compound & space group & case & measured & method & remark & calculated band gap [eV] \\
\hline
NbNiTe5 & Cmcm & - & - & BEEF-vdW & - & 0.00 \\
TaTi$_{2}$Sb & P4/mmm, #123 & (110) surface plane, film thickness 7.3 Å & - & SOGGA & - & 0.00 \\
LuS$_{2}$ & C2/m, #12 & - & - & DFT-HSE06 & - & 2.92 \\
AlGa$_{2}$Pt$_{2}$ & P-3m1, #164 & (10-10) surface plane, film thickness 11.0 Å & - & rev-vdW-DF2 & - & 0.00 \\
CoCeGeH & P4/nmm, #129 & - & - & HISS & - & 0.00 \\
CsCrTe2 & C2/m & - & - & DFT-HSE06 & - & 0.81 \\
ordered Hf$_{0.25}$Zr$_{0.5}$Ti$_{0.25}$SO & C2, #5 & - & - & DFT-HSE06 & - & 1.46 \\
Pb$_{7}$Se$_{6}$Te & C2/m, #12 & (001) surface plane, film thickness 9.6 Å & - & MVS & - & 1.46 \\
Al$_{3}$GaN$_{2}$SbAs & Cm, #8 & - & - & DFT-HSE06 & - & 0.00 \\
MgSc3Ir2 & P4/mmm & (110) surface, 8.8 Å film & - & DFT-r2SCAN & - & 0.00 \\
Pd$_{4}$Co & C2/m, #12 & - & - & r²SCAN+rVV10 & - & 0.00 \\
Al$_{2}$SrTe$_{4}$ & - & (100)-oriented slab, with a thickness of about 12 Å, orientation given in the ordered crystal's own axes & - & DFT-r2SCAN & - & 2.22 \\
TlPS$_{3}$ & Immm, #71 & (110) surface plane, film thickness 20.5 Å & - & DFT-r2SCAN & - & 2.09 \\
clinopyroxene FeNaGe$_{2}$O$_{6}$ & - & (001) surface plane, film thickness 10.5 Å & - & DFT-HSE06 & not the ground state & 1.83 \\
TaZrHfTiSe$_{8}$ & P2/m, #10 & - & - & HSE06+D3(BJ) & - & 0.00 \\
Cu$_{5}$Pt$_{6}$Sb & Immm, #71 & (001) surface plane, film thickness 5.9 Å & - & r²SCAN+SOC & - & 0.00 \\
MnBiO$_{3}$ & Pnma, #62 & (001) surface plane, film thickness 8.1 Å & bulk MnBiO3 (monoclinic distorted perovskite, C2/c): band gap = 0.9 eV (powder, soft X-ray emission and absorption) & PBEsol+DMFT & - & 1.07 \\
BaHBr$_{2}$ & P2/m, #10 & - & - & GW (G₀W₀@HSE06) & - & 7.17 \\
TiZr$_{2}$GeO$_{8}$ & Imm2, #44 & (010) surface plane, film thickness 9.9 Å & - & DFT-HSE06 & - & 3.47 \\
InAuNi$_{2}$ & P6mm, #183 & (10-10) surface plane, film thickness 14.6 Å & - & DFT-r2SCAN & - & 0.00 \\
Sb4S3Se3 & Pmc21 & - & Sb4S3Se3 (alloy, Pnma): band gap = 1.33 eV (nanostructure, optical absorption) & HSE06@PBE & - & 1.44 \\
HfCo6Ga5 & Cmmm & (010) surface, 12.2 Å film & - & DFT-HSE06 & - & 0.00 \\
Zn$_{2}$MgS$_{2}$Te & Imm2, #44 & (100) surface plane, film thickness 8.0 Å & - & TASK & - & 3.14 \\
ordered Zr$_{0.5}$Ti$_{0.5}$O$_{2}$ & P-42$_{1}$m, #113 & - & Zr0.5Ti0.5O2 (alloy, Pbcn): band gap = 3.65 eV (diffuse reflectance at room temperature) & HSE12 & - & 4.43 \\